DFT results

DFT-PBEsol predicts that AlO6ScY2 (No. 148) has a lattice parameter a of 5.467 Å, a lattice constant c of 13.04 Å, a calculated density of 5.104 g/cm³, a mean nearest-neighbor separation of 1.984 Å, a min. Sc–1NN distance of 2.074 Å and a maximum first-shell Sc–neighbour separation r_max of 2.074 Å.
vdW-DF3-opt2 gives Al2NiRu2 (No. 107) (-2.4% uniaxial strain along [001]) a theoretical band gap of 0.0 eV.
DFT-PBEsol predicts that Cd3Mg5Se4Te4 (No. 160) has a theoretical band gap of 0.7 eV.
DFT (LDA) predicts that GaAlPAs (Pmm2) has a volume of 21 Å³ per atom.
r2SCAN+SOC gives SbSn (No. 53) an electronic DOS in a window of about ±0.4 eV centered on the Fermi energy of 0.459 states/eV per atom.
DFT-HSE06 predicts that Bi2NiO8Pt (No. 10) has a theoretical band gap of 0.0 eV.
PET-OMat-S (machine-learned potential) predicts that Co2Cr3Fe2 (No. 8) (remark: without LO-TO splitting) has a highest Γ-point phonon frequency of 299 cm⁻¹.
MACE-MPA-0 (machine-learned potential) gives AlGa2N3 (No. 8) a ΔE_f of -0.8 eV/atom.
DFT-r2SCAN gives EuGe2-type BaSi2 (+0.75% biaxial strain in the (11-20) plane) a lattice parameter a of 4.073 Å, a lattice constant c of 5.416 Å, a calculated density of 4.154 g/cm³, a mean nearest-neighbor separation of 2.735 Å, a min. Ba–1NN distance of 3.320 Å and a maximum first-shell Ba–neighbour separation r_max of 3.336 Å. In the lab, BaSi2 (high-pressure form, EuGe2 type, P-3m1) shows a density of 4.26 g/cm³. In the lab, unstrained BaSi2 (P-3m1) shows a = 4.047, c = 5.33 Å (experimental value quoted from Evers).
DFT-PBEsol predicts that CdGeLi2S4 (No. 121) (remark: doubtful) has a m_h* (harmonic average over directions) of 1.722 m0.
DD-RSH-CAM predicts that Cl4FrK2Rb (No. 10) (on the lattice of CsRbK2Cl4) has a threshold energy for strong absorption (10 per micrometer) of 8.950 eV, a reflectance at 589 nm of 3.947 %, a refractive index n (λ = 589 nm) of 1.496, an extinction coefficient at 589 nm of 0.000, a refractive index n (λ = 193 nm) of 1.603 and an extinction coefficient at 193 nm of 0.000.
DFT-HSE06 predicts that FeSi-type RhSn (at 4.5 GPa) has an electronic DOS in a window of about ±0.2 eV centered on the Fermi energy of 0.173 states/eV per atom.
HSE06+D3 predicts that Hf2SSe5Ti (No. 156) (+1% biaxial strain in the (0001) plane) has a volume of 24 Å³ per atom.
RPA@r2SCAN predicts that CrLi2NaO4 (No. 121) has a ΔE_f of -2.1 eV/atom.
DFT-HSE06 predicts that Ag5In4Ni (No. 12) (+2.4% biaxial strain in the (001) plane, other dimensions held) has a theoretical band gap of 0.0 eV.
HSE06+D3 gives KTaI6 (C2/m) a mean K-site bond distance (CN = 6) of 3.652 Å.
r2SCAN+rVV10 predicts that Nb (+0.8% biaxial strain in the (110) plane) has a volume of 18 Å³ per atom. As measured, unstrained Nb (Im-3m) has a volume of 18.07 Å³/atom (diffraction).
SOGGA gives CoLa2O12Sr2W2 (No. 166) a magnetic moment of 0.2 Bohr magnetons per atom.
DFT-PBEsol predicts that BiIn5Ni2Pd2 (No. 156) has an electronic DOS in a window of about ±0.2 eV centered on the Fermi energy of 0.404 states/eV per atom.
DFT-PBEsol gives FePd2Zn (No. 139) (spins parallel) an electronic DOS in a window of about ±0.4 eV centered on the Fermi energy of 0.779 states/eV per atom, a spin polarization near the Fermi level of -71.40 % and a maximum atom-resolved spin moment of 3.088 μ_B.
DFT-r2SCAN predicts that Al2InNi5 (No. 65) has a theoretical band gap of 0.0 eV.
SevenNet-l3i5+D3(BJ) (machine-learned potential) gives C6H9InF3NO (No. 14) a ΔE_f of -0.7 eV/atom.
DFT-PBEsol predicts that LaNiO2 (P4/mmm) (+2.4% uniaxial strain along [001]) (remark: doubtful) has a volume of 13 Å³ per atom.
DFT-r2SCAN predicts that Co2Mo3Ru10Ta (No. 139) (at 7.5 GPa) has a volume of 13 Å³ per atom.
HSE06+D3 predicts that C5N4 (No. 161) (+2.25% shear strain between [1-100] and [11-20]) has a mean nearest-neighbor separation of 1.185 Å, a min. N–1NN distance of 1.147 Å and a maximum first-shell N–neighbour separation r_max of 1.148 Å.
DFT (LDA) gives Co3Pd4Ni (Pmm2) (+1% uniaxial strain along [010]) a theoretical band gap of 0.0 eV.
DFT (LDA) predicts that HfO10Ta2W (No. 75) (at 10 GPa) has a CBM effective mass of 1.86 m0.
r2SCAN+rVV10 predicts that HfTaTe8Zr2 (No. 12) has a calculated density of 7.234 g/cm³, a mean nearest-neighbor separation of 2.863 Å, a lattice parameter a of 27.96 Å, a b of 3.906 Å, a lattice constant c of 6.769 Å and a β (conventional cell) of 104.0 °.
r2SCAN+D3(BJ) predicts that BrC5Cl2I2N (No. 14) (remark: without LO-TO splitting) has a highest Γ-point phonon frequency of 1505 cm⁻¹.
vdW-DF predicts that Fe2Ni3Pd3 (No. 47) has a magnetic moment of 1.1 Bohr magnetons per atom.
rev-vdW-DF2 gives HfPtVS6 (P-31c) a magnetic moment of 0.1 Bohr magnetons per atom.
DFT-PBEsol predicts that Al2Nb2TaW3 (No. 5) has an electronic DOS in a window of about ±0.2 eV centered on the Fermi energy of 0.969 states/eV per atom.